Computed values

crystal & symmetry & system & theory & remark & result & experiment \\
\hline
Al$_6$N$_5$P & Cm & -3% biaxial strain in the (001) plane & MACE-MPA-0 (machine-learned potential) & - & cell volume per atom 12 Å³ per atom & - \\
ordered Ge$_{0.5}$Si$_{2.5}$N$_4$ & Pm & -0.8% uniaxial strain along [100] & HSE06@PBE & - & calculated VBM–CBM gap 5.4 eV & - \\
Sn$_3$STe$_2$ & P-3m1 & +1% uniaxial strain along [0001] & SevenNet-0 (machine-learned potential) & - & total energy per atom referenced to zero strain 0.275 meV atom⁻¹; applied uniaxial stress (σ > 0 for tension) 0.299 GPa & - \\
TaTi$_3$Si$_2$Ge$_2$ & Pmmm & - & optB88-vdW & - & density of states within about 0.2 eV of the Fermi energy 0.591 states/eV per atom & - \\
niccolite (NiAs) & - & at 5 GPa & GGA-PBEsol & doubtful & Fermi-surface average of v$_F$ 5.657 10⁵ m/s & - \\
KFeSe2 & C2/c & +1% biaxial strain in the (001) plane & SevenNet-l3i5 (machine-learned potential) & - & total energy per atom referenced to zero strain 0.476 meV atom⁻¹; direction-averaged in-plane stress σ$_{ip}$ (positive for tension) 0.270 GPa & - \\
NiFe & R-3m & - & LDA (VWN) & - & density of states within about 0.2 eV of the Fermi energy 1.054 states/eV per atom; Fermi-surface average of v$_F$ 3.219 10⁵ m/s; spin polarisation of the electronic states near the Fermi level -30.70 %; largest on-site spin moment 2.265 μ_B & NiFe (alloy, Fm-3m): ordered moment = 2.6 μB (for Fe, neutron diffuse scattering) \\
CsH2PO3Te & Cm & - & GGA-PBEsol & - & Debye temperature (elastic) 215.2 K & - \\
FeN & Fm-3m & - & MACE-MPA-0 (machine-learned potential) & not the ground state & E$_{form}$ 0.2 eV/atom & - \\
Al$_4$P$_2$AsSb & Pmm2 & -2% uniaxial strain along [010] & GGA-PBEsol & - & calculated VBM–CBM gap 0.4 eV & - \\
BaPbZr$_2$O$_6$ & P4/mmm & +0.8% uniaxial strain along [001] & GGA-PBEsol & - & cell volume per atom 14 Å³ per atom & - \\
ordered WS$_{0.5}$Se$_{1.5}$ & - & sheet & PW91 & - & conduction-band effective mass 0.34 m0 & - \\